Simulation summary

ordered Cd₀.₆Hg₀.₄S₀.₆Se₀.₄ (C2), (100) slab, 18.8 Å thick film
functional: HSE06
theoretical smallest valence-to-conduction band gap at the same k-point: 1.589 eV

digallium pentatelluride (Ga₂Te₅) (I4/m)
functional: HSE06
theoretical smallest valence-to-conduction band gap at the same k-point: 1.653 eV
experiment: Ga2Te5 (I4/m): smallest direct gap 1.36 eV (film, optical absorption corrected for scattering)